compound & space group & case & theory & remark & result & experiment \\
\hline
BaPdAgIn & R3m & - & HSE06 & - & formation energy from the elements -0.55 eV per atom & - \\
NaBSiS4 & I-4 & - & r2SCAN & - & computed bandgap 3.94 eV & - \\
gamma-gallium selenide & - & +1.6% strain applied along the [11-20] axis & HSE06+D3 & - & volume 25.3 Å³/atom & unstrained GaSe (P63/mmc): volume = 24.24 Å³/atom (diffraction) \\
ZrTaSi & P4/nmm & - & HSE06 & doubtful: it includes the strain energy of another functional's geometry & formation energy from the elements -0.82 eV per atom & - \\
ScZnAlO4 & R3m & under uniaxial strain of -3.6% in the [0001] direction, other dimensions fixed & r2SCAN & - & computed smallest direct gap 4.052 eV & - \\
LuScSi2O7 & C2 & - & AM05 & doubtful: it includes the strain energy of another functional's geometry & formation energy from the elements -3.32 eV per atom & - \\
GaAlNAs & P-4m2 & - & PBEsol & - & volume 16.0 Å³/atom & - \\
Pb5SSe2Te2 & R3m & - & PBEsol & - & single-crystal elastic constant C33 71.60 GPa; single-crystal elastic constant C44 47.04 GPa; Hill-averaged Poisson ratio 0.260; longitudinal acoustic velocity (polycrystalline average) 3.289 km s⁻¹; transverse sound velocity vt of the polycrystalline aggregate 1.872 km s⁻¹; Debye temperature from elastic wave velocities 200.0 K & - \\